Calculated properties

According to r2SCAN, LiCl [P63mc] has a volume of 20 Å³/atom. Experimentally, LiCl (Fm-3m) has a volume of 17.00 Å³/atom (diffraction).

According to PBEsol, Pt<sub>2</sub>SnBi [No. 187] has a volume of 21 Å³/atom.

According to r²SCAN+rVV10, the (111) surface plane of Hg [No. 225] has a surface energy σ of 0.4 J/m^2.

According to r2SCAN, Rb<sub>3</sub>MoO<sub>4</sub>(OH) [No. 9] has a ρ<sub>calc</sub> of 3.83 g/cc, a signed distance to the hull of all other phases (positive above) of 12 meV per atom and a cohesive energy of the solid of 4.44 eV/atom.

According to r2SCAN, CaNiSi [Pnma] has a magnetic moment of 0.0 μ_B/atom.

At the HSE06 level, Li<sub>2</sub>PbO<sub>3</sub> [No. 15] shows a calculated lowest direct bandgap of 2.53 eV.

According to VASP (PBEsol), 4H-SiC, doped with 10^20.5 cm⁻³ Al and 10^19.8 cm⁻³ Ge, grown at 2200 °C with anion share 1 has a log₁₀ of the hole density in cm⁻³ of 20.50, an acceptor level E<sub>A</sub> of 0.160 eV and a dopant supersaturation of -0.202 eV.

At the VASP (LDA) level, the Cd knock-out event in InSb at +1% lattice strain shows a recombination barrier of 0.248 eV and a volume change due to lattice relaxation around the pair of -19.8 Å^3.